## Ga$_3$Al$_2$Sb$_5$ (Imm2, orthorhombic)
DFT (PBEsol) results
formation energy: -0.11 eV/atom

## MnVSb$_2$ (P$\bar{3}$m1, trigonal)
PET-OMat-S (machine-learned potential) results
volume: 20.5 Å³/atom

## TlGeBrI$_2$ (Cm, monoclinic), on the lattice of CsGeBrI2
DFT (PBE) results
calculated smallest direct gap: 1.401 eV

## Ta$_2$SiGe$_3$ (Amm2, orthorhombic), on the lattice of W2SiGe3
PBE+SOC results
density of states within about 0.2 eV of the Fermi level: 0.260 states/eV per atom

## Sr$_2$InNbO$_6$ (P4/mmm, tetragonal)
DFT (LDA) results
remark: doubtful: the gap is so narrow that the bands may be inverted
electron effective mass: 0.42 m_e

## GeTe (germanium telluride) (P6$_3$/mmc, hexagonal)
PW91 results
density of states within about 0.2 eV of the Fermi level: 0.134 states/eV per atom
energy relative to the R3m structure: 73.14 meV/atom

## HfWAlC (P$\bar{6}$m2, hexagonal), at 8 GPa
DFT (PBEsol) results
density of states within about 0.2 eV of the Fermi level: 0.532 states/eV per atom

## IrCo$_2$Ag (P4/mmm, tetragonal)
PET-OMat-S (machine-learned potential) results
formation energy: 0.37 eV/atom

## KLaCrO$_3$ (C2, monoclinic)
DFT (PBEsol) results
lattice constant a: 5.267 Å
lattice constant b: 12.52 Å
lattice constant c: 3.540 Å
density: 5.339 g/cm³
mean distance to the nearest neighbour: 2.110 Å
β of the conventional cell: 132.2 °

## ScTeCl, sheet, on the lattice of GaTeCl
DFT (PBE) results
mean distance to the nearest neighbour: 2.451 Å
height between the outermost atoms: 6.464 Å
mean distance from the Sc site to its first shell of neighbours: 2.271 Å

## MgY$_2$NiCd (Cmmm, orthorhombic)
PET-OMat-S (machine-learned potential) results
bulk modulus: 56 GPa

## Pb$_5$As (R32, rhombohedral)
SCAN results
calculated band gap: 0.00 eV

## CaCd$_2$ZnO$_4$ (Pm, monoclinic)
PET-OMat-S (machine-learned potential) results
volume: 16.0 Å³/atom

## theta-alumina
PBE+D3(BJ) results
calculated band gap: 4.68 eV
experiment: band gap = 7.4 eV (θ)

## Ge3Si2C3 (P3m1)
DFT (PBEsol) results
lattice constant a: 3.376 Å
lattice constant c: 11.63 Å
density: 4.486 g/cm³
mean distance to the nearest neighbour: 1.993 Å

## SrPbTi2O6 (I-42m)
DFT (PBE) results
density: 6.550 g/cm³
mean distance to the nearest neighbour: 2.122 Å
lattice constant a: 5.581 Å
lattice constant c: 7.920 Å
mean distance from the Pb site to its 8 nearest neighbours: 2.745 Å

## CoAgCu (P3m1, trigonal), +4.5% shear strain between [11-20] and [0001]
DFT (PBEsol) results
mean distance to the nearest neighbour: 2.509 Å
shortest distance from Ag to its first shell of neighbours: 2.639 Å
longest distance from Ag to its first shell of neighbours: 2.785 Å

## HgSiNP (P3m1, trigonal)
DFT (PBE) results
volume: 17.7 Å³/atom

## marcasite-type RuAs2 (Pnnm), +2% biaxial strain in the (001) plane
SevenNet-l3i5+D3(BJ) (machine-learned potential) results
volume: 17.1 Å³/atom
experiment: unstrained RuAs2 (Pnnm): volume = 16.61 Å³/atom (diffraction)

## TiZrN2 (P4/mmm)
DFT (PBEsol) results
density of states within about 0.2 eV of the Fermi level: 0.412 states/eV per atom
mean Fermi velocity: 7.319 10⁵ m/s
shear modulus (Hill average): 176.7 GPa
Young's modulus (Hill average): 436.9 GPa
elastic constant C11: 497.5 GPa
elastic constant C12: 206.5 GPa

## InGaPSb (Pmm2, orthorhombic), -1% biaxial strain in the (001) plane
DFT (PBE) results
calculated band gap: 0.00 eV

## RbMnBi (P4/nmm, tetragonal)
DFT (r2SCAN) results
lattice constant a: 4.839 Å
lattice constant c: 8.671 Å
density: 5.714 g/cm³
mean distance to the nearest neighbour: 3.166 Å
experiment: a = 4.785 Å (powder, 4.2 K, neutron diffraction)

## HgZnO2 (Cmmm), +3.6% uniaxial strain along [100]
MACE-MPA-0 (machine-learned potential) results
energy relative to the unstrained cell: 4.100 meV/atom
uniaxial stress, positive in tension: 2.310 GPa

## Sr$_2$Fe$_2$O$_5$ (Ima2, orthorhombic), no spin
DFT (PBEsol) results
lattice constant a: 14.77 Å
lattice constant b: 5.519 Å
lattice constant c: 5.403 Å
density: 5.535 g/cm³
mean distance to the nearest neighbour: 1.992 Å
experiment: Sr2Fe2O5 (Ima2): a = 15.598, b = 5.661, c = 5.531 Å (diffraction, on the paper's own axes)

## KCa$_4$AsO$_3$ (P$\bar{6}$m2, hexagonal), -3% biaxial strain in the (10-10) plane
HSE06@PBE results
calculated band gap: 2.05 eV

## Na$_3$LiI$_4$ (P$\bar{4}$3m, cubic)
PET-OMAD-S (machine-learned potential) results
volume: 40.6 Å³/atom

## HfZrGe$_2$O$_8$ (I$\bar{4}$m2, tetragonal)
DFT (LDA) results
remark: doubtful: it includes the strain energy of another functional's geometry
formation energy: -2.93 eV/atom

## TiPtSi (F$\bar{4}$3m, cubic), -1.6% biaxial strain in the (001) plane
DFT (PBE) results
lowest optical phonon at the zone centre (negative if imaginary): 252.3 cm⁻¹
mean electronic relative permittivity: 18.18
long-wavelength refractive index (mean over directions): 4.264

## SnSiO$_4$ (C222$_1$, orthorhombic), +2.4% uniaxial strain along [100]
SevenNet-l3i5 (machine-learned potential) results
volume: 17.9 Å³/atom

## Al$_4$P$_3$N (P$\bar{4}$3m, cubic)
DFT (LDA) results
electron effective mass: 0.23 m_e

## YCrO3 (R-3c), -0.5% biaxial strain in the (0001) plane
DFT (PBE) results
calculated band gap: 1.56 eV

## AlBC (P-6m2)
DFT (LDA) results
volume: 9.3 Å³/atom